Computed values

r2SCAN predicts that ZnTe has a G-modulus of 25.2 GPa and a modulus of elasticity of 64.7 GPa. As measured, it has a shear modulus of 23 GPa (polycrystal, 298 K) and a Young's modulus of 61.1 GPa. r2SCAN predicts that the Zr3Co4Ge4(011) surface (Immm, No. 71) has a surface energy per unit area of 1.77 J m-2. r2SCAN+rVV10 gives FeC3O3S (P-1) an enthalpy of formation of -0.66 eV/atom. r2SCAN gives Mg2HgCdS4 (I-42m, No. 121) a mass density of 4.23 g/cm3, an energy relative to the most stable decomposition products of 26 meV/atom and a cohesive energy (E_coh) of 3.16 eV/atom. r2SCAN predicts that the beta-Mn-type Mo3Al2C(110) surface has an O adsorption energy (r2SCAN) of -1.61 eV, a N adsorption energy (r2SCAN) of -1.35 eV and a r2SCAN-calculated ΔΔE_ads(N − O) of 0.261 eV. r2SCAN predicts that the Ca8In3(001) surface (P-1, No. 2) (remark: on the first side of (001), next to Ca) has an Ea(H2(g) dissociative adsorption, r2SCAN) of 0.064 eV and a transition-state (TS) energy for H2 splitting at the r2SCAN level of 0.06 eV. r2SCAN gives the PdTl(10-10) surface (P63/mmc, No. 194) a r2SCAN molecular adsorption energy of H2O of -0.30 eV. r2SCAN+rVV10 gives K2MnF8 (Pnma, No. 62) a bulk modulus B of 33 GPa. r2SCAN gives Li4Ag4Au (I4/mmm, No. 139) an average volume per atom of 16.0 Å³/atom. r2SCAN+U+rVV10 predicts that CoTeO3 (Pnma, No. 62) has an enthalpy of formation of -1.21 eV/atom. r2SCAN gives Pd15P2 (R-3) an average volume per atom of 15.0 Å³/atom. In experiments on it, the volume is 14.65 Å³/atom (diffraction). r2SCAN predicts that Ba3Zn2Al (C2/c) has a bulk modulus B of 24 GPa. r2SCAN+rVV10 gives the BiGaS3(010) surface (Ama2, No. 40) an E_vac − E_CBM (semilocal DFT) of 4.50 eV and a semilocal ionisation potential IP = E_vac − EV of 6.47 eV. r2SCAN predicts that Zr3Mn2Ga6 (Pmmn) has a max. atomic moment of 3.49 μ_B, a magnetisation μ0M of 0.00 T, an unsigned degree of spin polarisation at EF of 0.00 % and a magnetic energy difference ΔE = E_other − EFM (lowest-energy other order) of -28 meV per magnetic atom. r2SCAN predicts that chalcopyrite CuAlS2 (I-42d, No. 122) has a r2SCAN-calculated ε_inf of 5.98. r2SCAN+rVV10 gives the Sr3Sn2Se7(10-2) surface (P21/c, No. 14) (remark: perhaps lowered by a distortion) a surface energy per unit area of 0.47 J m-2. r2SCAN+rVV10 gives the AgZnInTe3(510) surface (C2221, No. 20) a surface energy per unit area of 0.47 J m-2. r2SCAN+rVV10 gives BaNi2In9 (P6/mmm) a G-modulus of 17 GPa and a modulus of elasticity of 46 GPa. r2SCAN+rVV10 gives the half-Heusler MgAuSn(100) surface (F-43m, No. 216) a work function φ of 4.34 eV. the study of doping limits (r2SCAN, against HSE06's band edges) predicts that iridarsenite (IrAs2) (P21/c, No. 14) has an EC − EF at the n-type doping limit of -0.98 eV, a p-type Fermi-level pinning energy above the valence-band maximum of -0.94 eV and a max(n-type doping limit below CBM, p-type doping limit above VBM) of -0.94 eV. HSE06 predicts that Sc4Zr3O12 (R-3, No. 148) has a computed minimum direct energy gap of 5.89 eV. LDA gives B2 YRh (Pm-3m, No. 221) a G-modulus of 37 GPa and a modulus of elasticity of 101 GPa. r2SCAN gives the O interstitial in CoNi2 (Immm, No. 71) an O binding energy (one added atom) of -0.20 eV, a partial atomic volume of a single added O atom of 10.0 Å³ and a change in total magnetization of the cell upon insertion of one O atom of 0.88 μ_B. r2SCAN+rVV10 predicts that Sc3TlB (Pm-3m, No. 221) has an average volume per atom of 20.2 Å³/atom. In experiments on it, the volume is 18.47 Å³/atom (diffraction). r2SCAN+rVV10 predicts that SiSe2 (Fdd2) has a mass density of 3.74 g/cm3, an energy relative to the most stable decomposition products of 16 meV/atom and a cohesive energy (E_coh) of 3.90 eV/atom. In the lab, SiSe2 (phase not stated) shows a density of 3.665 g/cm³ and a cohesive energy of 3.61 eV per atom (heats of formation). r2SCAN gives the Na4CuO3(310) surface (Cc, No. 9) (remark: may be polar) a surface energy per unit area of 0.59 J m-2. r2SCAN+D4 predicts that BN (Fmm2, No. 42) has a mass density of 2.29 g/cm3 and an energy relative to the most stable decomposition products of -1225 meV/atom. In experiments on BN (phase not stated), the density is 2.27 g/cm³ (ceramic). r2SCANh predicts that Ca16AlGe15O48 (P-1, No. 2) has an average volume per atom of 10.2 Å³/atom. r2SCAN predicts that Pr3Co2Sn7 (Cmmm, No. 65) (remark: 4f moments left out) has a magnetic moment of 0.00 μB/atom. r2SCAN+rVV10 gives ErHg2Pb (P4/mmm, No. 123) an enthalpy of formation of -0.41 eV/atom. r2SCAN gives ZrZn2Ge (P4/mmm, No. 123) a magnetic moment of 0.00 μB/atom. r2SCAN, harmonic predicts that ordered Sn0.5Ge0.5F3 (Fm-3m, No. 225) has a lowest zone-center optical phonon frequency from r2SCAN (imaginary modes shown as negative) of -42 cm⁻¹, a r2SCAN frequency of the highest-lying Γ phonon before the LO-TO correction of 622 cm⁻¹, a minimum r2SCAN phonon frequency at cell-doubling zone-boundary points (negative if imaginary) of -62 cm⁻¹, a r²SCAN minimum phonon frequency (negative if imaginary, otherwise set to 0) of -62 cm⁻¹ and an ω_max (r2SCAN) of 648 cm⁻¹.